- InCuO (Cmme): PBE (remark: doubtful: it includes the strain energy of another functional's geometry) E_form -0.4 eV per atom
- ζ-Nb2O5, under uniaxial strain of -1.6% in the [010] direction: PBEsol average volume per atom 12 Å³/atom [experimental value: unstrained Nb2O5 (C2/c): volume 11.91 Å³/atom (diffraction)]
- FeSeS (Pmn2_1), +1.2% isotropic strain within the (100) plane: HSE06 computed band gap E_g 1.6 eV
- ZrSnS2Se2, sheet, +2% biaxial strain in its plane: RPBE VBM depth below vacuum 6.3 eV
- RbCdF3 (Pm-3m), -2.25% biaxial strain in the (110) plane: PBE total energy per atom referenced to zero strain 5.809 meV atom⁻¹, average in-plane stress (σ_xx + σ_yy)/2 (tensile > 0) -2.105 GPa
- MnFeNi2 (Pmmm), -1.5% isotropic strain within the (010) plane: PBEsol DOS within ~0.4 eV of E_F 0.986 states/eV per atom, maximum site-projected spin moment 2.754 μB, total energy per atom referenced to zero strain 4.140 meV atom⁻¹, average in-plane stress (σ_xx + σ_yy)/2 (tensile > 0) -3.996 GPa
- CsY2CAs (P4mm): PBEsol (remark: doubtful) directional harmonic mean hole mass ⟨1/m_h*⟩⁻¹ 0.632 m_e
- Mo6PtAl (Pm-3): r²SCAN (remark: doubtful) DOS within ~0.2 eV of E_F 0.553 states/eV per atom
- YScO3 (Pm-3m): r²SCAN computed band gap E_g 2.9 eV [experimental value: YScO3 (amorphous): band gap 6.0 eV (film)]
- SnYSbTe4, 2D form: PBEsol+SOC (remark: doubtful) VBM depth below vacuum 5.8 eV
- B1 InN, under uniaxial strain of +0.8% in the [001] direction: rSCAN total energy per atom referenced to zero strain -0.248 meV atom⁻¹, uniaxial stress σ (positive in tension) 1.176 GPa
- Ba3IrMn2O9 (R-3m): r²SCAN net magnetization 0.6 μB/atom